Computed values

compound & space group & case & method & remark & result & experimental value \\
\hline
HfS2Br2 & C2/m & - & LDA & - & reciprocal of the direction-averaged inverse hole effective mass 2.630 m0 & - \\
ZrTiI$_{5}$Br & #8 & - & LDA & doubtful: it includes the strain energy of another functional's geometry & mixing enthalpy with respect to Amm2 Zr$_{2}$I$_{5}$Br and Amm2 Ti$_{2}$I$_{5}$Br -5.009 meV atom⁻¹ & - \\
TaWCo$_{4}$ & #164 & - & EV93 & - & N(E) within ~0.4 eV of E$_{F}$ 1.466 states/eV per atom & - \\
Ba$_{3}$HfTi$_{2}$O$_{9}$ & #164 & - & r²SCAN+D3(BJ) & - & computed largest spacing between adjacent energy levels near the Fermi level 2.616 eV; computed HOMO-LUMO energy gap ΔE$_{HL}$ 2.616 eV & - \\
In$_{2}$Ga$_{3}$As$_{4}$Sb & #119 & neutral Li in an interstitial position, vs. pure elements, 30 atoms/cell & HSE06 & doubtful: it includes the strain energy of another functional's geometry & formation enthalpy 0.3 eV & - \\
ordered ZnS0.25Se0.25Te0.5 & R3m & Cl(Se) (site 2 of 2), 1-in-6 replacement & LDA & doubtful: it includes the strain energy of another functional's geometry & substitution energy 0.9 eV & - \\
Ba3Ir4Ge16 & Fmmm & Sr substituting for Ba (18-fold site), 1 in 6 & HSE06 & - & N(E) within ~0.4 eV of E$_{F}$ 0.353 states/eV per atom & - \\
strontium trisulfide(100) surface & #41 & 13.5 Å thick & HSE06 & - & surface energy 0.3 J/m² & - \\
trirutile-type magnesium tantalate & - & Mo incorporated on the Mg sublattice, substitution level 1/4 & HISS & - & computed largest spacing between adjacent energy levels near the Fermi level 2.307 eV; computed HOMO-LUMO energy gap ΔE$_{HL}$ 1.090 eV; net magnetic moment of the simulation cell (spin only) 2 μB & undoped MgTa2O6 (P42/mnm): band gap = 4.28 eV (absorption edge in optical transmission) \\
CdZn$_{4}$S$_{4}$Se & #119 & - & PBEsol & - & θ$_{D}$ from elastic constants 302.5 K & - \\
In$_{5}$Al$_{3}$As$_{8}$ & #8 & Ge incorporated on the Al sublattice (site 2 of 3), substitution level 1/6 & HSE06 & doubtful: it includes the strain energy of another functional's geometry & substitution energy 1.9 eV & - \\
Cs$_{2}$BaCd$_{2}$Se$_{4}$(010) surface & #12 & 6.7 Å thick & HSE06 & - & ionization potential (IP) 3.8 eV & - \\
Au$_{2}$Cu$_{8}$Si & - & slab cut parallel to the (100) plane, with a thickness of about 13 Å, orientation given in the ordered crystal's own axes & HSE06 & - & workfunction 4.5 eV & - \\
PbF3 & - & (001) film, about 9 Å thick, with Br for the outermost F & PBEsol & doubtful & vertical distance between the top and bottom atoms 9.859 Å & - \\
BaSrCa$_{2}$Zn$_{2}$N$_{4}$ & #38 & - & r²SCAN+SOC & - & mixing enthalpy with respect to I4mm SrCaZnN$_{2}$ and I4mm BaCaZnN$_{2}$ 13.31 meV atom⁻¹ & - \\
Ga$_{3}$Al$_{4}$BN$_{8}$ & #8 & Pb incorporated on the Ga sublattice (site 2 of 2), substitution level 1/12 & r²SCAN & - & computed largest spacing between adjacent energy levels near the Fermi level 1.951 eV; computed HOMO-LUMO energy gap ΔE$_{HL}$ 0.447 eV & - \\
Nb$_{3}$VS$_{10}$ & #6 & - & HSE06+D3 & - & computed bandgap 1.4 eV & - \\
HgIrCl6 & C2 & - & r²SCAN+D3(BJ) & - & net magnetization 0.1 μB per atom & - \\
Y$_{4}$AuCu$_{2}$Zn(10$\bar{1}$0) surface & #166 & 7.1 Å thick & r²SCAN+SOC & - & N(E) within ~0.2 eV of E$_{F}$ 0.831 states/eV per atom & - \\
Zr3SeTe5 & P3m1 & - & HISS & - & N(E) within ~0.4 eV of E$_{F}$ 0.119 states/eV per atom & - \\
MgZn$_{2}$Se$_{3}$(100) surface & #119 & 10.1 Å thick & PBEsol+D3 & doubtful: it includes the strain energy of another functional's geometry & surface energy 0.7 J/m² & - \\
YRu$_{2}$CP & #15 & Sr incorporated on the Y sublattice, substitution level 1/6 & r²SCAN & - & substitution energy 1.6 eV & - \\
GaSnBi(110) surface & #107 & 12.2 Å thick & PBEsol+D3(BJ) & doubtful & N(E) within ~0.2 eV of E$_{F}$ 0.439 states/eV per atom & - \\
Pt$_{7}$Cu & #225 & Sb incorporated on the Pt sublattice (next to 2 Cu and 10 Pt), substitution level 1/28 & r²SCAN+SOC & doubtful: it includes the strain energy of another functional's geometry & substitution energy -0.4 eV & - \\
A15 Cr$_{3}$Ir & - & - & AM05 & - & N(E) within ~0.4 eV of E$_{F}$ 1.373 states/eV per atom & - \\
Ag$_{5}$Cu$_{3}$(100) surface & #12 & 4.5 Å thick & SevenNet-l3i5 (machine-learned potential) & - & surface energy 1.0 J/m² & - \\
Hf$_{5}$NiSb$_{3}$ & #193 & neutral vacant Ni site, vs. pure elements, 36 atoms/cell & PBEsol & - & formation enthalpy 1.2 eV & - \\
Ti$_{3}$C$_{2}$N & #71 & - & PBEsol & - & lowest optical-branch frequency at the BZ center (negative for an imaginary mode) 268.5 cm^-1 & - \\
Mg$_{2}$Rh$_{2}$Al & #127 & neutral Rh-on-Al antisite defect, 40-atom simulation cell & r²SCAN & - & N(E) within ~0.4 eV of E$_{F}$ 0.309 states/eV per atom & - \\
CaAgGe$_{2}$(010) surface & #11 & 8.5 Å thick & HISS & - & computed bandgap 0.0 eV & - \\
Hf3Rh2NiInAl2 & Cm & neutral Al vacancy, 27-atom cell & r²SCAN & - & greatest distance moved by any host atom 0.213 Å & - \\
Mg$_{2}$La$_{3}$Ag(101) surface & #123 & 11.0 Å thick & HSE06 & doubtful: it includes the strain energy of another functional's geometry & surface energy 0.9 J/m² & - \\